NaAg2BiBr3Cl3 (P1) by DD-r2SCANH => calculated bandgap energy 4.7 eV
TiSiO4 (Cmmm, #65), strained +1.5% in shear between [010] and [001] by mBJ => calculated bandgap energy 2.2 eV
Ga2Te3 (I41md), +1.5% biaxial strain in the (001) plane by HSE06 => calculated bandgap energy 1.8 eV [experiment: unstrained Ga2Te3 (sphalerite type, F-43m): band gap 1.1 eV]
Zn3MgHg2S6 (Cm, #8) by HSE06 => calculated bandgap energy 1.9 eV
AlInY2S6 (R3, #146) by optB88-vdW => calculated bandgap energy 1.9 eV
AlInS2 (Cm, #8) by HSE06 => calculated bandgap energy 1.4 eV
TiSn3Te8 (P2/m) by rVV10 => calculated bandgap energy 0.0 eV
B1 InN, ε_biax = -1.6% in the (110) plane by HSE06 => calculated bandgap energy 1.2 eV [experiment: unstrained InN (phase not stated): band gap 0.7 eV (approximate, revised value)]
HfBaS3 (R-3c, #167) by HSE06 => calculated bandgap energy 2.0 eV
NaZnIrH6 (F-43m) by SCAN => calculated bandgap energy 3.8 eV
InCuSr2O3Se (P4/nmm, #129), in the unit cell of Sr2CuInO3S by GW (G0W0 from r2SCAN) => calculated bandgap energy 1.7 eV [experiment: unstrained InCuSr2O3Se (P4/nmm): band gap 1.88 eV (powder, diffuse reflectance)]
InAsO3 (R3m, #160) by TM => calculated bandgap energy 3.0 eV
Al2Ni2VTa (P-4m2, #115) by HSE06 => calculated bandgap energy 0.0 eV
TaScO4 (I-4m2, #119), under uniaxial strain of -2.25% in the [001] direction by WC => calculated bandgap energy 2.7 eV
In2Zn2YLa (P-3m1, #164) by HSE06 => calculated bandgap energy 0.0 eV
HfZnLa2O6 (R-3, #148), in the unit cell of La2ZnPtO6 by RS-DDH => calculated bandgap energy 6.2 eV
VMoSi4 (C2/m) by HSE06 => calculated bandgap energy 0.0 eV
Au2LaSrP2 (P-3m1, #164), uniaxial ε_[11-20] = -3.6%, ε⊥ = 0 by optB88-vdW => calculated bandgap energy 0.0 eV
RhZrLiSi (F-43m, #216) by HSE06 => calculated bandgap energy 2.2 eV
Ga4NP2As (Pmm2, #25) by vdW-DF2 => calculated bandgap energy 0.0 eV
Al4In4SbAs7 (R3m, #160) by HSE06 => calculated bandgap energy 0.3 eV
NiHf2 (I4/mcm, #140) by HSE06 => calculated bandgap energy 0.0 eV [experiment: band gap 0 eV (C16, a metal, no gap)]
CaTlSbBr2Cl4 (C2) by TASK => calculated bandgap energy 3.9 eV
NbNaRb2O4 (I-42m, #121) by sX-LDA => calculated bandgap energy 4.5 eV